Calculated properties

Within r2SCAN+U, Cs9Cr5O12Cl12 in I4/m is found to have a V/N of 29.2 Å³/atom. Within r2SCAN+rVV10, SnTaO2F3 in #9 (spin polarisation off) is found to have a V/N of 14.7 Å³/atom. Li4UO5 (lithium uranium oxide) in #87 was studied in PBEsol, where its V/N equals 9.8 Å³/atom. Within r2SCAN+U+rVV10, MoI3 (molybdenum iodide) in #193 is found to have a V/N of 37.5 Å³/atom. Within r2SCAN+U, MnInGaO4 (manganese indium gallium oxide) in #160 is found to have a V/N of 12.1 Å³/atom. Within r²SCAN, MgZr2Ru4In intermetallic in #123 is found to have a V/N of 16.4 Å³/atom. K2HgTe2 (potassium mercury telluride) in #72 was studied in r2SCAN+rVV10, where its V/N equals 37.6 Å³/atom. Sr2HfReO6 (strontium hafnium rhenium oxide) in #87 was studied in r²SCAN, where its V/N equals 13.1 Å³/atom. Within r²SCAN, NaLi2TaTe4 (sodium lithium tantalum telluride) in #111 is found to have a V/N of 41.9 Å³/atom. Within r²SCAN, MnTeO4 in #8 is found to have a V/N of 11.7 Å³/atom. MnB4 in Immm was studied in r²SCAN, where its V/N equals 7.3 Å³/atom. Measurements on MnB4 (C2/m) find a volume of 7.33 Å³/atom (diffraction). Lu2WO6 (lutetium tungsten oxide) in #163 was studied in r²SCAN, where its V/N equals 12.9 Å³/atom. In the lab, Lu2WO6 (P2/c) shows a volume of 11.96 Å³/atom (300 K, diffraction). Lu2Sc2N2S3 in #12 was studied in HSE06, where its V/N equals 18.7 Å³/atom. Ni2As (nickel arsenide) in #36 was studied in r²SCAN, where its V/N equals 12.2 Å³/atom. Within r2SCAN+U, FeAsO4 in #9 is found to have a V/N of 18.1 Å³/atom. Experiment gives FeAsO4 (P21/c) a volume of 12.36 Å³/atom (diffraction). Within r2SCAN+rVV10, Hf5Sn2Sb2 (hafnium tin antimonide) in #63 is found to have a V/N of 21.4 Å³/atom. NiAuTe4 in P2/m was studied in r²SCAN, where its V/N equals 26.3 Å³/atom. ZrSiSb in #129 was studied in PBE, where its V/N equals 20.5 Å³/atom. Within r2SCAN+D4, MoBr3 (molybdenum bromide) in #59 is found to have a V/N of 29.5 Å³/atom. In the lab, it shows a volume of 28.70 Å³/atom (298 K, diffraction). PdOs2O6 in P42/mnm was studied in PBEsol, where its V/N equals 10.8 Å³/atom. Ba3Fe2RhO9 (barium iron rhodium oxide) in #166 was studied in r2SCANh, where its V/N equals 13.3 Å³/atom. Within r²SCAN, CsBSe3 in #14 is found to have a V/N of 29.8 Å³/atom. In the lab, it shows a volume of 28.56 Å³/atom (diffraction). LuPaF8 (lutetium protactinium fluoride) in #111 was studied in r2SCAN+U, where its V/N equals 12.7 Å³/atom. Within r²SCAN, Mn3P2 (manganese phosphide) in #115 is found to have a V/N of 18.3 Å³/atom. Bi2NbO5Cl in P4mm was studied in r2SCAN+rVV10, where its V/N equals 16.9 Å³/atom. CsPbBr2Cl in Pnma was studied in r2SCAN+rVV10, where its V/N equals 37.7 Å³/atom. CdZnSiTe4 in #82 was studied in r²SCAN, where its V/N equals 31.6 Å³/atom. Within r2SCAN+rVV10, LiBeP in P4/nmm is found to have a V/N of 13.0 Å³/atom. In experiments on it, the volume is 13.15 Å³/atom (diffraction). zinc-blende MgTe was studied in HSEsol, where its V/N equals 33.2 Å³/atom. In experiments on MgTe (P63mc), the volume is 33.00 Å³/atom (diffraction). Bi2HfO4F2 in #139 was studied in HSE06, where its V/N equals 13.2 Å³/atom. perovskite KVF3 in Pm-3m was studied in r2SCAN+U+rVV10, where its V/N equals 14.0 Å³/atom. Experimentally, KVF3 (Pm-3m) has a volume of 14.10 Å³/atom (diffraction). Mg2NCl in P3m1 was studied in r²SCAN, where its V/N equals 14.8 Å³/atom.